Calculated properties

Calculations on tetragonal VTiGe (No. 139) (+1% [100] uniaxial strain, lateral dimensions fixed) with DFT-r2SCAN yield an average DOS within approximately ±0.2 eV of the Fermi level of 0.529 states/eV per atom, an E(ε) − E(0) of 0.890 meV/atom and a uniaxial stress σ (positive in tension) of 1.893 GPa.
With DFT-PBEsol, we obtain for tetragonal Al2GaAgCa (No. 107) an average DOS within approximately ±0.2 eV of the Fermi level of 0.347 states/eV per atom, a Drude plasma energy ħω_p averaged over directions of 5.304 eV, an ab-plane unscreened plasma frequency of 5.387 eV, a c-axis unscreened plasma energy of 5.135 eV, a direction-averaged resistivity scaling figure of merit (ρ0λ) of 14.15 10⁻¹⁶ Ω m² and a bulk resistivity × MFP, basal plane of 14.26 10⁻¹⁶ Ω m².
Calculations on tetragonal ZnSc2La (No. 123) with DFT-HSE06 yield an average DOS within approximately ±0.2 eV of the Fermi level of 0.671 states/eV per atom.
With DFT-PBEsol, we obtain for AgGePSe (R3m) an average DOS within approximately ±0.2 eV of the Fermi level of 0.222 states/eV per atom and an average Fermi velocity of 3.761 10⁵ m/s.
With DFT (LDA), we obtain for orthorhombic GaNi2Y2 (No. 71) (ε_biax = +1.5% in the (001) plane) an average DOS within approximately ±0.2 eV of the Fermi level of 0.665 states/eV per atom, an E(ε) − E(0) of 3.873 meV/atom and an average in-plane stress (σxx + σyy)/2 (tensile > 0) of 2.428 GPa.
Calculations on rhombohedral SnGe5C2 (No. 160) (ε_biax = +1.5% in the (0001) plane) with AM05+SOC yield an average DOS within approximately ±0.2 eV of the Fermi level of 0.078 states/eV per atom.
With LDA (VWN), we obtain for Mo (molybdenum) an average DOS within approximately ±0.2 eV of the Fermi level of 0.634 states/eV per atom, an average Fermi velocity of 7.867 10⁵ m/s, a Drude plasma energy ħω_p averaged over directions of 8.693 eV and a direction-averaged resistivity scaling figure of merit (ρ0λ) of 5.957 10⁻¹⁶ Ω m². Experiment gives it a plasma energy of 5.78 eV (from infrared Drude fit, optical). Experiment gives Mo (Im-3m) a product of resistivity and mean free path of 6.2 10⁻¹⁶ Ω m² (film, 295 K, by Fuchs' model, Fuchs-Sondheimer fit of resistivity against thickness).
Calculations on trigonal Sn3Ag2 (No. 164) (at the lattice parameters of Ag2In3) with PBEsol+SOC yield an average DOS within approximately ±0.2 eV of the Fermi level of 0.435 states/eV per atom.